In the lab, ZrC (Fm-3m) shows a volume of 12.98 Å³/atom (298 K, diffraction). rock-salt zirconium carbide (No. 225) was studied in r²SCAN, where its volume equals 13.1 Å³ per atom.
Within r²SCAN, Hg2Ir2O7 (Fd-3m) is found to have a density of 11.20 g/cm³, an energy above competing phases of -40 meV/atom, a cohesive energy of 3.89 eV/atom and a states at Fermi level of 0.45 per eV per atom.
monoclinic SrIrO4 (No. 15) was studied in r²SCAN, where its shear modulus equals 30 GPa and its Young's modulus equals 78 GPa.
rhombohedral BiSbSeBr (No. 166) was studied in r2SCAN+rVV10, where its density equals 6.26 g/cm³, its energy above competing phases equals 24 meV/atom and its cohesive energy equals 2.83 eV/atom.
Within r²SCAN, tetragonal TbTiSi (No. 129) is found to have a shear modulus of 59 GPa and a Young's modulus of 146 GPa.
Within r²SCAN, the (321) tetragonal Tc5Si3 surface (No. 140) is found to have a surface energy of 2.43 J/m².
Within r²SCAN, orthorhombic HfCrSi (No. 62) is found to have a ratio of the second-greatest to the greatest of the three principal plasma energies of 0.35, a share of sunlight that a flat surface absorbs of 46 %, a transmittance of daylight through a film 200 nm thick of 0.00 %, a plasmonic quality −ε1/ε2 at 555 nm of 0.00, a reflectance at 555 nm of 49 % and a contrast of the reflectance between polarisations at 555 nm of 9 points.
The (130) surface of Y3Pd2Si3 (Cmcm) was studied in r²SCAN, where its surface energy equals 1.37 J/m².
The (114) face of tetragonal BiAsO4 (bismuth arsenate) (No. 88) was studied in r²SCAN, where its surface energy equals 0.64 J/m².
RbAu4Pb4 (P42/nmc) was studied in Meep, on r2SCAN, where its wire-grid extinction ratio at 248 nm equals 14.8 dB and its wire-grid transmittance at 248 nm equals 41 %.
Within r²SCAN, the (013) orthorhombic Pd4GeSb surface (No. 62) is found to have a work function of 4.60 eV.
rhombohedral Ba3In4O9 (No. 155) was studied in AMSET without the carriers' screening of phonons (r2SCAN's bands fitted to HSE06's, with spin-orbit coupling), where its share of polar phonons in the pure crystal's scattering of holes at 600 K equals 97 %, its ratio of the best axis's peak power factor with holes at 600 K by AMSET to the worst axis's at that doping equals 4.8, its peak power factor with holes at 600 K by AMSET along the best axis equals 4.4 μW/(cm K²), its conductivity with 10¹⁹ holes per cm³ at 600 K by AMSET equals 1 S/cm and its mobility with 10¹⁹ holes per cm³ at 600 K by AMSET equals 1 cm²/(V s).
cubic Fe4Co8Ga3Ge (No. 221) was studied in phonons alone in PBEsol, with the spins held in order, at 300 K, where its phonon-limited resistivity at 300 K equals 6.53 μΩ cm and its phonon-limited mean free path of electrons at 300 K equals 22.1 nm.
MgZn3O4 (P-43m) (temperature: 300, mass of: Mg, mass: 112.4) was studied in Boltzmann equation in the hybrid HSE06, with Mg's mass set to 112.4, where its mean lattice thermal conductivity at 300 K by the Boltzmann equation in HSE06, with one element's mass changed equals 43.88 W/(m K), its lattice thermal conductivity in its best direction at 300 K by the Boltzmann equation in HSE06, with one element's mass changed equals 43.88 W/(m K), its lattice thermal conductivity in its worst direction at 300 K by the Boltzmann equation in HSE06, with one element's mass changed equals 43.88 W/(m K), its ratio of the best direction's lattice thermal conductivity to the worst's at 300 K by the Boltzmann equation in HSE06, with one element's mass changed equals 1.00, its mean lattice thermal conductivity with one isotope of each element at 300 K by the Boltzmann equation in HSE06, with one element's mass changed equals 49.66 W/(m K) and its mean width of the phonons, as a share of their frequency, at 300 K by the Boltzmann equation in HSE06, with one element's mass changed equals 0.69 %.
orthorhombic Ag2GeTe2S (No. 36) was studied in r2SCAN+rVV10, where its volume equals 27.5 Å³ per atom.
Within r2SCAN+rVV10, orthorhombic MgPt2Sn2 (No. 59) is found to have a bulk modulus of 122 GPa.
the (12-32) rhombohedral Sc3TiO6 surface (No. 148) was studied in r²SCAN, where its surface energy equals 1.46 J/m².
barium tetragermanate-type BaSi4O9 (No. 150) was studied in HSE06, where its computed least direct gap equals 6.47 eV, its density equals 3.97 g/cm³ and its energy above competing phases equals 49 meV/atom.
triclinic NiSnF4 (No. 2) was studied in r2SCAN+U, where its largest atomic moment equals 1.75 μB, its magnetisation equals 0.00 T and its lead of parallel spins over the best other order equals -12 meV per magnetic atom.
Within B3LYP, monoclinic Cu2CdGeTe2S2 (No. 5) is found to have a net moment of 0.00 μB per atom.
Within r2SCANh, of the electrons alone, at long wavelengths, triclinic SrSc2(SeO3)4 (No. 2) is found to have a birefringence of 0.127 and a refractive index of 1.797.
Mg2MnF6 (P-31m) was studied in r2SCAN+U, where its density equals 3.49 g/cm³ and its energy above competing phases equals 23 meV/atom.
Within r2SCAN+rVV10, orthorhombic Cd3Te2S (No. 44) is found to have a shear modulus of 14 GPa and a Young's modulus of 39 GPa.
Li2Pt2Sn (P-3m1) was studied in G0W0 from r2SCAN, where its lifetime of electrons at 2 eV by G0W0 equals 6.3 fs, its inelastic mean free path of electrons at 2 eV by G0W0 equals 6.1 nm, its inelastic mean free path of electrons at 5 eV by G0W0 equals 1.38 nm, its lifetime of holes at 2 eV by G0W0 equals 8.8 fs and its inelastic mean free path of holes at 2 eV by G0W0 equals 1.6 nm.